DFT results

| formula | symmetry | system | theory | remark | result | measured |
|---|---|---|---|---|---|---|
| K2InBiBr6 | R3 | Ti substituting for Bi, 1 in 4 | PBEsol | doubtful | theoretical largest gap near EF 0.905 eV | - |
| NiCo2V | #166 | (0001) slab, d_slab = 12.0 Å | PBEsol | doubtful | electronic DOS in a window of about ±0.2 eV centered on the Fermi energy 0.875 states/eV per atom; spin polarization P close to the Fermi level -54.34 %; largest local spin magnetic moment μ_spin 1.049 μ_B | - |
| WTaSe2Te2 | #156 | As_Se center (site 2 of 4), 1/12 substitution | HSE06 | - | electronic DOS in a window of about ±0.4 eV centered on the Fermi energy 0.322 states/eV per atom | - |
| magnesium boronitride | #123 | Na_Mg center (5-fold site), 1/24 substitution | PBEsol+U | doubtful | cell spin magnetic moment 0.001 μ_B; largest local spin magnetic moment μ_spin 0.000 μ_B | - |
| Nb2PtAl3 | P63/mmc | (10-10) surface, 4.5 Å film | r²SCAN+SOC | - | work function φ 4.18 eV | - |
| Si6CSn4Ge | P1 | - | WC | doubtful: it includes the strain energy of another functional's geometry | ΔHf 0.24 eV/atom | - |
| dihafnium sulfide | #194 | Y_Hf center, 1/16 substitution | r2SCAN | - | electronic DOS in a window of about ±0.4 eV centered on the Fermi energy 0.356 states/eV per atom | - |
| InCdTlBr6 | #149 | (11-20) slab, d_slab = 3.5 Å | SG4 | - | theoretical band-gap energy 3.49 eV | - |
| AuScY2 | #44 | (0 1 0) slab, d_slab = 12.7 Å | PBEsol | - | work function φ 3.49 eV | - |
| Sn2Ti3N5 | #12 | (1 0 0) slab, d_slab = 20.0 Å | BEEF-vdW | - | electronic DOS in a window of about ±0.2 eV centered on the Fermi energy 0.265 states/eV per atom | - |
| SbS2 | #12 | atomically thin sheet, 2 monolayers | r²SCAN+D3(BJ) | doubtful | ionisation energy 5.33 eV | - |
| hafnium(IV) selenide | #12 | - | RS-DDH | - | theoretical band-gap energy 1.02 eV | HfSe2 (P-3m1): band gap 1.1 eV |
| BiHf9Si5 | #12 | two solute atoms far from each other | PET-OMat-S (machine-learned potential) | - | energy change ΔE on forming the pair from isolated defects -0.162 eV | - |
| Hf2RuZn | P4/mmm | (110) surface, 11.4 Å film | HSE06 | doubtful: it includes the strain energy of another functional's geometry | surface formation energy 1.96 J/m² | - |
| MgPt8 | I4/mmm | - | HSE06 | - | theoretical band-gap energy 0.00 eV | - |
| AlGa6BAs8 | #6 | As_Al^0 center, 64 atoms per supercell | r2SCAN | - | mean outward NN displacement Δr around the defect 0.118 angstrom; max. displacement of host atoms 0.131 angstrom | - |
| Ru7Ta6 | #166 | - | PBEsol | without LO-TO splitting | highest optical phonon frequency at Γ 298 1/cm | - |
| CoV2BaO8 | #147 | (11-20) slab, d_slab = 7.7 Å | r²SCAN+rVV10 | - | largest local spin magnetic moment μ_spin 1.910 μ_B | - |
| MoTiSe4 | #12 | atomically thin sheet, 2 monolayers | HSE03 | - | theoretical band-gap energy 0.00 eV | - |
| WSeTe | #12 | atomically thin sheet, 4 monolayers | HLE17 | - | electronic DOS in a window of about ±0.2 eV centered on the Fermi energy 0.264 states/eV per atom | - |
| Sb2Te2SeS | #2 | - | HSE06 | doubtful: this method may have relaxed the cell to another structure than the given one | ΔHf -0.14 eV/atom | - |
| BaNi3Ge2 | P63/mmc | - | PBEsol | - | electronic DOS in a window of about ±0.4 eV centered on the Fermi energy 0.654 states/eV per atom | - |
| ScFeSi | I4/mmm | - | PBEsol | - | electronic DOS in a window of about ±0.2 eV centered on the Fermi energy 0.562 states/eV per atom; polycrystalline shear modulus in the Voigt-Reuss-Hill approximation 71.96 GPa; polycrystalline Young's modulus (Hill) 180.0 GPa; elastic stiffness c11 244.1 GPa; elastic stiffness c12 49.04 GPa; elastic stiffness c13 75.94 GPa | - |
| GaIn2PSb2 | #119 | (1 0 0) slab, d_slab = 10.9 Å | PBEsol | - | surface formation energy 0.51 J/m² | - |